CePtSi2 (Cmcm): calculated and measured properties

Volume
- calculated, CHGNet 0.3.0 (machine-learned potential): 18.71 Å³/atom
- calculated, PBE: 18.9 Å³/atom
- calculated, MACE-MPA-0 (machine-learned potential): 18.98 Å³/atom
- calculated, r2SCAN: 19.04 Å³/atom
- expt.: 18.99 Å³/atom (diffraction)

Band gap
- calculated, PBE: 0.00 eV
- calculated, r2SCAN: 0.00 eV
- calculated, LDA: 0.00 eV
- expt.: 0 eV (a metal, no gap)